Simulation summary

Crystal & Symmetry & Case & experiment & Theory & Remark & Volume [Å³ per atom] \\
\hline
Ge5Se7Sn2 & #12 & -2% uniaxial deformation along [001] & - & SevenNet-l3i5 (machine-learned potential) & - & 24 \\
MgZnO2 & R3m & at 0.5 GPa & - & PBEsol & - & 12 \\
MnO4V & #65 & +1% biaxial strain parallel to (001) & - & PET-OMat-S (machine-learned potential) & - & 10 \\
MgGa2C2 & P-6m2 & - & - & PBE & - & 14 \\
Y3AlN4 & R-3m & - & - & PBE & - & 13 \\
YTaO4 & I-4m2 & - & YTaO4 (P2/c): volume = 12.25 Å³/atom (diffraction) & PBEsol & - & 15 \\
Al4GaIn2P7 & #44 & +1% biaxial strain parallel to (001) & - & PBE & - & 23 \\
cubic FeO3Sr & - & AFM stacking of FM (111) layers & - & PBE & - & 12 \\
AlO4Ta & #1 & - & AlO4Ta (C2/m): volume = 11.73 Å³/atom (diffraction) & PBE & - & 13 \\
ordered Sb2S0.5SeTe1.5 & #8 & +2% biaxial strain parallel to (001) & - & PBE+D3(BJ) & - & 29 \\
ordered Si0.5Ge0.25Sn0.25 & #115 & +1% biaxial strain parallel to (001) & - & PBEsol & - & 24 \\
rock-salt GeS & Fm-3m & - & GeS (Pnma): volume = 20.48 Å³/atom (diffraction) & PET-MAD-S 1.6 (machine-learned potential) & - & 20 \\
CuPt-ordered In0.5Al0.5P & #160 & - & - & PBE & - & 23 \\
BSi2Ti6 & #189 & -0.8% biaxial strain parallel to (0001) & unstrained BSi2Ti6 (P-62m): volume = 14.86 Å³/atom (diffraction) & MACE-MPA-0 (machine-learned potential) & - & 15 \\
B2 MgAu & Pm-3m & -1.5% biaxial strain in the (111) plane & unstrained MgAu (Pm-3m): volume = 17.31 Å³/atom (diffraction) & PBE & - & 18 \\
K5AuCO & R3m & - & - & SevenNet-0 (machine-learned potential) & - & 36 \\
cubic perovskite F3KMn & #221 & - & volume = 14.65 Å³/atom (293 K, diffraction) & PBEsol & not the ground state & 15 \\
Be3O4Pb & #190 & - & - & MACE-MPA-0 (machine-learned potential) & - & 11 \\
CSi7 & #156 & - & - & GFN1-xTB (tight binding) & - & 19 \\
Se & #152 & +2% biaxial strain parallel to (0001) & unstrained Se (P3221): volume = 27.10 Å³/atom (diffraction) & PET-OMat-S+D3(BJ) (machine-learned potential) & - & 26 \\
LiHgCl3 & Pm-3m & - & - & PET-MAD-S 1.6 (machine-learned potential) & - & 29 \\
BaCd2Se3 & #65 & at p = 2 GPa & - & PBEsol & - & 29 \\
Cd4Pt & #68 & - & - & PET-OMat-S (machine-learned potential) & - & 25 \\
CdHf4Pd & #12 & -2% uniaxial deformation along [010] & - & PBE & - & 21 \\
Au3Se2 & #113 & - & - & PET-OMat-S (machine-learned potential) & - & 23 \\
PtAg3 & Pm-3m & - & - & PET-OMat-S (machine-learned potential) & - & 17 \\
HfS6Zr2 & #164 & -1.5% biaxial strain parallel to (0001) & - & PET-OMat-S+D3(BJ) (machine-learned potential) & - & 18 \\
fluorite-type Al2Cu & Fm-3m & at 20 GPa & Al2Cu (I4/mcm) at ambient pressure: volume = 14.96 Å³/atom (diffraction) & r2SCAN & - & 14 \\
InNaS2 & #33 & - & InNaS2 (R-3m): volume = 20.76 Å³/atom (diffraction) & r2SCAN & - & 27 \\
zinc-blende BP & F-43m & - & volume = 11.68 Å³/atom (diffraction) & SevenNet-l3i5 (machine-learned potential) & - & 12 \\
epsilon-NTa & #189 & -1.5% biaxial strain parallel to (10-10) & unstrained NTa (P-62m): volume = 11.34 Å³/atom (diffraction) & PET-OMat-S (machine-learned potential) & - & 11 \\
ZnS & P3m1 & +1.2% biaxial strain in the (0001) plane & unstrained ZnS (P63mc): volume = 19.81 Å³/atom (diffraction) & PET-OMat-S (machine-learned potential) & - & 21 \\